{"formula": "AuK2ORb", "sg": "P4/mmm", "xc": "HSE06@PBE", "calculated band gap [eV]": 1.56}
{"formula": "Al3AsIn2Sb4", "sg": "Cm", "case": "neutral Sb-on-Al antisite defect (site 1 of 3), 30-atom cell, from the pure elements", "xc": "SevenNet-l3i5 (machine-learned potential)", "formation energy [eV]": 1.38}
{"formula": "ordered GaAs0.2Sb0.8", "sg": "Imm2", "xc": "PBE", "lattice constant a [Å]": 4.345, "lattice constant b [Å]": 21.66, "lattice constant c [Å]": 6.100, "density [g/cm³]": 5.269, "mean distance to the nearest neighbour [Å]": 2.616, "shortest distance between two atoms [Å]": 2.513}
{"formula": "Ge4NbSi2Ta2 (0 0 1) surface", "sg": "C222", "case": "6.7 Å film", "xc": "r2SCAN", "density of states within about 0.2 eV of the Fermi level [states/eV per atom]": 0.915}
{"formula": "ordered Mg0.5Cd0.5S (1 1 0) surface", "sg": "P4/mmm", "case": "10.6 Å film", "xc": "PBEsol", "surface energy [J/m2]": 0.40}
{"formula": "ordered GeTe0.5Se0.5", "case": "isolated sheet", "xc": "r2SCAN", "ionization potential [eV]": 4.49}
{"formula": "InP2Tl", "sg": "R3m", "xc": "r²SCAN0", "calculated smallest direct gap [eV]": 0.803}
{"formula": "In6SSe5", "sg": "Cm", "xc": "PBE+D3(BJ)", "hole mass (harmonic mean over directions) [m_e]": 0.138}
{"formula": "NbPS", "sg": "Immm", "xc": "PBE", "lattice constant a [Å]": 3.458, "lattice constant b [Å]": 4.724, "lattice constant c [Å]": 11.99, "density [g/cm³]": 5.290, "mean distance to the nearest neighbour [Å]": 2.477, "shortest distance between two atoms [Å]": 2.247, "experiment": "a = 3.438, b = 4.725, c = 11.88 Å (diffraction, on the paper's own axes), density = 5.29 g/cm³ (powder)"}
{"formula": "Na4SeSO8", "sg": "F222", "case": "F substituting for O (4-fold site), 1 in 16", "xc": "LDA", "remark": "doubtful: it includes the strain energy of another functional's geometry", "substitution energy [eV]": -0.91}
{"formula": "Sn2CGe", "sg": "R3m", "case": "(11-20) surface, 5.8 Å film", "xc": "PBE", "calculated band gap [eV]": 0.18}
{"formula": "L11 silver antimony telluride (11-20) surface", "case": "6.4 Å film", "xc": "PBEsol", "surface energy [J/m2]": 0.48}